NaCl-type YSe | optB88-vdW | volume: 24.1 Å³ per atom; vs measured: volume = 23.76 Å³/atom (diffraction)
cubic perovskite SrCoO3 (Pm-3m) | DFT (PBEsol) | volume: 10.8 Å³ per atom; vs measured: volume = 11.23 Å³/atom (diffraction)